First-principles data

Ti2CuNi3Al2 [P-4m2] was studied in r2SCAN+rVV10, where its atomic volume equals 12.6 Å^3/atom.
Ga4BAs5 [I-4m2] (-2% [100] uniaxial strain) was studied in r2SCAN+D4, where its atomic volume equals 20.3 Å^3/atom.
Ni3AuIn8 [Pm-3m] was studied in PET-OMAD-S (machine-learned potential), where its atomic volume equals 20.2 Å^3/atom.
Within PET-MAD-S 1.6 (machine-learned potential), CaInBi2 [C2/m] is found to have an atomic volume of 29.4 Å^3/atom.
LaScGa4 [P6/mmm] was studied in HSE12+SOC, where its atomic volume equals 20.3 Å^3/atom.
Ti4C2SSe [P-6m2] was studied in PBEsol, where its atomic volume equals 12.6 Å^3/atom.
Within MACE-MPA-0 (machine-learned potential), PdP2 (palladium diphosphide) [C2/c] (-1.6% [001] uniaxial strain) is found to have an atomic volume of 17.0 Å^3/atom.
MgSe (magnesium selenide) [P42/mnm] was studied in CHGNet 0.3.0 (machine-learned potential) (remark: doubtful: the cell's symmetry or starting geometry may have kept it from a lower structure), where its atomic volume equals 28.0 Å^3/atom.
Within HSE06, KF3 [R-3m] is found to have an atomic volume of 15.4 Å^3/atom.
MgPd5 [Cmmm] (4.5 GPa) was studied in HSE06, where its atomic volume equals 14.7 Å^3/atom.
Within MS1, spinel CdAl2O4 [Fd-3m] is found to have an atomic volume of 10.6 Å^3/atom.
ZrTiTa2Si2 [P4mm] was studied in PBEsol, where its atomic volume equals 17.0 Å^3/atom.
Measurements on Ge (Fd-3m) find a volume of 22.64 Å³/atom (298 K, diffraction). Ge (germanium) [Cmcm] was studied in r2SCAN, where its atomic volume equals 19.3 Å^3/atom.
Within r2SCAN, Mg3Hg5S6Se2 [P3m1] is found to have an atomic volume of 25.6 Å^3/atom.
Within LDA, HgGaTeI [P3m1] is found to have an atomic volume of 31.8 Å^3/atom.
ordered Ga0.4Al0.6N [I4/mmm] (2 GPa) was studied in r2SCAN, where its atomic volume equals 8.7 Å^3/atom.
TiSn2O6 [P-31m] was studied in PBEsol, where its atomic volume equals 11.3 Å^3/atom.
Pd3In [Pm-3m] (-1.6% uniaxial strain along [110]) was studied in PBEsol, where its atomic volume equals 15.6 Å^3/atom.
Within HSE06, AgIn2NiSb2 [F222] is found to have an atomic volume of 21.2 Å^3/atom.
Zr2VC3 [I4/mmm] was studied in r2SCAN, where its atomic volume equals 11.8 Å^3/atom.
Within r2SCAN, Cs3RbH4Se4 [P1] is found to have an atomic volume of 33.2 Å^3/atom.
Au2GeO3 [Cc] was studied in r2SCAN, where its atomic volume equals 15.3 Å^3/atom.
Mn3ZnC [Pm-3m] was studied in PBEsol, where its atomic volume equals 10.8 Å^3/atom.
Within r2SCAN, Hf2OSe [R3m] is found to have an atomic volume of 15.4 Å^3/atom.